First-principles data

In3GaTe2Se2 in R3m was studied in HSE06+D3, where its computed band gap Eg equals 0.6 eV.
orthorhombic Zn7Cu in Fmmm, orthorhombic was studied in r²SCAN+rVV10, where its computed band gap Eg equals 0.0 eV.
Within mBEEF, tetragonal Pt4Ru5 in I4/mmm, tetragonal is found to have a computed band gap Eg of 0.0 eV.
monoclinic GeSi7 in Cm, monoclinic (biaxial ε∥ = +1.6%, (010) plane) was studied in r2SCAN, where its hole effective mass mh* harmonically averaged over directions equals 0.207 m0, its E_strain equals 6.831 meV atom⁻¹ and its half-trace of the in-plane stress tensor (compression negative) equals 3.323 GPa.
Within r²SCAN-L, tetragonal B7NP6 in I-4m2, tetragonal (biaxial ε∥ = -1.5%, (001) plane) is found to have a hole effective mass mh* harmonically averaged over directions of 0.309 m0.
Within MACE-MPA-0 (machine-learned potential), orthorhombic Pb3ZrTiRuO9 in Amm2, orthorhombic (remark: without LO-TO splitting) is found to have a highest Γ-point phonon frequency of 738 1/cm.
monoclinic NiSi2P3 in Cc, monoclinic was studied in AM05, where its E_f equals -0.3 eV/atom.
Within PBEsol+D3(BJ), C6H2B2Cl2O4 in P-1 (at 4 GPa) (remark: doubtful) is found to have a hole effective mass mh* harmonically averaged over directions of 1.248 m0.
Within r2SCAN, tetragonal CaPdBN in P4/nmm, tetragonal (biaxial ε∥ = +2%, (110) plane) is found to have a half-trace of the in-plane stress tensor (compression negative) of 5.510 GPa.
Rh5Cu2 in Immm (-2.4% uniaxial strain along [001]) was studied in PBEsol, where its E_strain equals 7.689 meV atom⁻¹ and its uniaxial stress (tension positive) equals -8.063 GPa.
Li2Si3O7 in Pbcm was studied in HSE06, where its cell volume per atom equals 12 Å³/atom. In experiments on it, the volume is 11.95 Å³/atom (298 K, diffraction).
monoclinic CuRuI6 in C2/m, monoclinic was studied in r²SCAN+D3(BJ), where its cell volume per atom equals 32 Å³/atom.